- SrAu5 in P6/mmm: PBE average volume per atom 21.9 A^3/atom [measured: volume 21.10 Å³/atom (diffraction)]
- TlGaSSe in P3m1: PET-OMAD-S+D3(BJ) (machine-learned potential) average volume per atom 24.3 A^3/atom
- CsRbBi2F8 in P2/m, (010) plane strained biaxially by +0.5%: CHGNet 0.3.0 (machine-learned potential) average volume per atom 19.7 A^3/atom
- TiTaVSi6 in P2, +1% biaxial strain in the (100) plane: PBEsol average volume per atom 13.8 A^3/atom
- SnTiI8 in P2: PBE+D3(BJ) average volume per atom 38.2 A^3/atom
- WMoSi4 in P2, +2% biaxial strain in the (001) plane: PBEsol average volume per atom 13.7 A^3/atom
- CdZn2S3 in R3, (0001) plane strained biaxially by +2%: PBE average volume per atom 22.6 A^3/atom
- NbW in Cmme: PBEsol average volume per atom 16.6 A^3/atom
- LiNbO3-type MgSiO3, (0001) plane strained biaxially by -2.4%: PBE average volume per atom 8.3 A^3/atom [measured: unstrained MgSiO3 (Pbca): volume 10.39 Å³/atom (diffraction)]
- PbCdSSe in P3m1: PBEsol average volume per atom 24.9 A^3/atom
- GaHF in F-43m, 12 GPa: MACE-MPA-0 (machine-learned potential) average volume per atom 11.2 A^3/atom
- Ta5TiC6 in C2/m, (001) plane strained biaxially by -3%: PET-MAD-S 1.6 (machine-learned potential) average volume per atom 10.6 A^3/atom
- HfTi3Si4 in Pmmm, 7.5 GPa: SCAN average volume per atom 14.4 A^3/atom
- TiO2 in Pnma, -1.5% biaxial strain in the (001) plane: PBEsol average volume per atom 16.4 A^3/atom [measured: unstrained TiO2 (P42/mnm): volume 10.39 Å³/atom (300 K, diffraction)]
- LaPdFeGe2 in F222, -2.4% biaxial strain in the (001) plane: PET-OMat-S (machine-learned potential) average volume per atom 18.6 A^3/atom
- CaCdGeP2 in P6_3mc, +1% uniaxial deformation along [11-20]: r²SCAN average volume per atom 23.4 A^3/atom